PBEsol gives VOTe (Pmn21) a net spin moment of 0.51 μB per atom.

r²SCAN gives wurtzite-derived ZnSiN₂ a computed direct band gap of 4.192 eV.

PBEsol gives Sr₂MgOsO₆ (Fm-3m) a cell volume per atom of 12.2 Å3/atom.

LDA gives YTiO3 (Pm-3m) a cell volume per atom of 11.0 Å3/atom. When YTiO3 (Pnma) is measured, the volume is 11.55 Å³/atom (293 K, diffraction).